Task: estimate the r2SCAN+D3(BJ)-ATM result for a neutral Al vacancy (site 1 of 5) in trigonal GaAl5N4P2 in P3m1, No. 156 (36 atoms/cell) (remark: doubtful: the moment doesn't fit the electron count, so bands are partly filled on this k-mesh).
Answer: total spin magnetic moment of the cell 1.24 μB and largest atomic spin magnetic moment 0.267 μB

Task: estimate the MACE-MPA-0 (machine-learned potential) result for neutral N in an interstitial position in tetragonal La2Ir4ZnGe3 in P-4m2, No. 115 (30-atom simulation cell, with respect to the elemental phases).
Answer: ΔE_f 0.42 eV

Q: What does MEAM (force field) give for tetragonal MnFe2Co3 in P4/mmm, No. 123?
A: The bulk modulus K is 200 GPa.

Task: estimate the rev-vdW-DF2 result for a neutral Sn vacancy (next to 4 S and 2 Te) in monoclinic HfSnS2Te2 in Cm, No. 8 (36 atoms/cell) (remark: doubtful: a reported test of magnetic order or of stability may not show what is said of it).
Answer: density of electronic states g(E) within roughly 0.4 eV on either side of the Fermi level 0.159 states/eV per atom

Q: What does r2SCAN give for a neutral F vacancy in WPO4F in C2/c (28-atom cell, from the pure elements)?
A: The ΔE_f is 1.85 eV.

Q: What does r2SCAN give for cubic Cs2AgFeCl6 in Fm-3m, No. 225 (remark: not the ground state)?
A: The volume per atom is 27.2 Å³/atom.

Q: What does rev-vdW-DF2 give for Heusler ZrRu2Sn?
A: The density of electronic states g(E) within roughly 0.4 eV on either side of the Fermi level is 0.230 states/eV per atom.

Q: What does MACE-MPA-0 (machine-learned potential) give for hexagonal TiIrPt in P6_3/mmc, No. 194?
A: The c44 is 70.11 GPa, the Poisson's ratio ν_H in the Hill approximation is 0.361, the polycrystalline longitudinal elastic wave velocity v_l is 4.712 km s⁻¹, the transverse sound velocity v_t of the polycrystalline aggregate is 2.200 km s⁻¹ and the Debye temperature from elastic constants is 298.6 K.

Q: What does PBEsol give for tetragonal HfZr3TiN5 in I4mm, No. 107?
A: The E_f is -1.89 eV/atom.

Task: estimate the HSE06 result for the (010) monoclinic FeBi2F8 surface in C2/m, No. 12 (3.7 Å thick).
Answer: computed energy gap 3.09 eV

Q: What does r2SCAN give for a neutral As vacancy in trigonal PtAs in P-3m1, No. 164 (36 atoms/cell)?
A: The average outward relaxation of the first-neighbor shell around the defect is -0.681 angstrom and the maximum atomic displacement in the host lattice is 1.217 angstrom.

Q: What does r2SCAN give for tetragonal NbRhCo2 in P4/mmm, No. 123?
A: The unit cell dimension a is 3.716 angstrom and the lattice parameter c is 3.669 angstrom.

Q: What does HSE06 give for the (100) tetragonal Y2ScGe2 surface in P4/mbm, No. 127 (14.5 Å thick)?
A: The WF is 3.08 eV.

Q: What does r2SCANh give for In2Ga2B4AsP7 in P1 (remark: doubtful: it includes the strain energy of another functional's geometry)?
A: The energy relative to the composition-weighted average of InGaB2As4 and InGaB2P4 in their Cm forms is -7.057 meV/atom.

Q: What does r2SCAN+SOC give for Hf substituting for In in Ti2InN in P63/mmc (12.5% Hf)?
A: The density of electronic states g(E) within roughly 0.4 eV on either side of the Fermi level is 0.560 states/eV per atom.

Task: estimate the MACE-MPA-0 (machine-learned potential) result for a two-dimensional crystal of rhombohedral RhMn3Te8 in R-3m, No. 166 (1 monolayer) (remark: doubtful: it includes the strain energy of another functional's geometry).
Answer: E_f -0.29 eV/atom

Q: What does HSE06 give for the (100) tetragonal SrCu2SiS4 surface in I-42m, No. 121 (6.1 Å thick)?
A: The computed E_g^dir is 2.547 eV.
Measurements on bulk SrCu2SiS4 (P31) find a smallest direct gap of 3.4 eV (powder, diffuse reflectance).

Task: estimate the MACE-MPA-0 (machine-learned potential) result for Fe5Pt2Ni5 in C2/m.
Answer: E_f -0.09 eV/atom

Q: What does PBEsol give for the (10-10) hexagonal Mg6RhBi2 surface in P-62m, No. 189 (21.1 Å thick)?
A: The WF is 3.74 eV.

Task: estimate the r2SCAN result for a Pb-for-Ag substitution in tetragonal AgInSn2 in P4/mmm, No. 123 (1-in-9 replacement) (remark: doubtful: the k-mesh, or the interpolation on it, may be too coarse).
Answer: unit cell dimension a 3.352 angstrom, lattice parameter c 8.835 angstrom and relative change in volume per atom 1.256 %

Q: What does HSE06 give for orthorhombic Mn5Fe3 in Cmmm, No. 65 (remark: doubtful: the result may owe much to the strain of another method's geometry)?
A: The largest atomic spin magnetic moment is 3.773 μB.

Task: estimate the r2SCAN result for a Se-for-S substitution in orthorhombic GaS in Pnnm, No. 58 (1-in-16 replacement).
Answer: unit cell dimension a 5.505 angstrom, cell parameter along the b axis 9.143 angstrom, lattice parameter c 3.664 angstrom, doped-site bond distance d_avg, averaged over the 3 nearest neighbours 2.433 angstrom and relative change in volume per atom 0.981 %

Q: What does DD-RSH-CAM give for Re substituting for Nb in LaNbO4 in I41/a (1 in 8)?
A: The computed E_gap (HOMO-LUMO) is 4.074 eV, the total spin magnetic moment of the cell is 2 μB and the largest atomic spin magnetic moment is 1.035 μB.

Q: What does PBEsol give for Hf2Au3 in I4/mmm?
A: The bulk modulus K is 168 GPa.

Q: What does HSE06 give for a Br-for-Se substitution (next to 3 Cr and 1 In) in tetragonal InCr4CoSe8 in I-4m2, No. 119 (1-in-16 replacement)?
A: The substitution energy E_sub is 0.11 eV.

Task: estimate the r2SCAN+D3(BJ)-ATM result for monoclinic Sn2Pt2S5Se3 in Pm, No. 6.
Answer: computed widest band gap in the vicinity of the Fermi level 0.798 eV and computed E_gap (HOMO-LUMO) 0.798 eV

Task: estimate the HSE06 result for Mg3BN3 in P4/mmm.
Answer: computed energy gap 1.25 eV

Q: What does r2SCAN+SOC give for Cd substituting for In in Ca2PdIn in P4/mmm (1 in 8)?
A: The density of electronic states g(E) within roughly 0.4 eV on either side of the Fermi level is 0.483 states/eV per atom.

Task: estimate the r2SCAN result for trigonal FeCo3Pd2 in P3m1, No. 156.
Answer: E_f 0.04 eV/atom

Task: estimate the r2SCAN result for Cu substituting for Au in Mg4La2PdAu in Amm2 (1 in 4).
Answer: unit cell dimension a 8.237 angstrom, cell parameter along the b axis 4.473 angstrom, lattice parameter c 10.47 angstrom, doped-site bond distance d_avg, averaged over the 9 nearest neighbours 2.911 angstrom and relative change in volume per atom -0.663 %

Task: estimate the r2SCAN+SOC result for the (111) L12 TaRh3 surface (6.7 Å thick).
Answer: computed energy gap 0.00 eV

Task: estimate the LDA result for the (11-20) rhombohedral MgNi4P2 surface in R-3m, No. 166 (7.5 Å thick).
Answer: WF 4.52 eV